DFT results

Crystal & Space group & Case & experiment & Method & Theoretical smallest valence-to-conduction band gap at the same k-point [eV] \\
\hline
zirconium silicate & No. 119 & (100) facet, d$_{slab}$ = 7.4 Å & - & HSE06@PBE & 5.348 \\
GeSiN$_{2}$O & No. 8 & (010) facet, d$_{slab}$ = 6.0 Å & - & HSEsol & 3.329 \\
WSeTe & No. 58 & free-standing 2D crystal, 2 ML & - & HSE06@PBE & 1.607 \\
rock salt magnesium selenide & - & (110) facet, d$_{slab}$ = 11.7 Å & bulk MgSe (zinc blende, F-43m): band gap = 4.05 eV (300 K) & HSE06 & 2.047 \\
CdZnTe2 & I-42d & (110) surface, 8.9 Å film & - & PBE+D4 & 1.716 \\
orthorhombic perovskite barium zirconium sulfide & - & (100) facet, d$_{slab}$ = 10.8 Å & bulk BaZrS3 (orthorhombic perovskite, Pnma): band gap = 1.96 eV (single crystal, 80 K, photoluminescence) & PBE & 1.003 \\
InSb & - & (110) film, about 9 Å thick & - & HSE06@PBE & 1.156 \\
half-Heusler ScAuSn & No. 216 & - & - & r2SCAN & 1.489 \\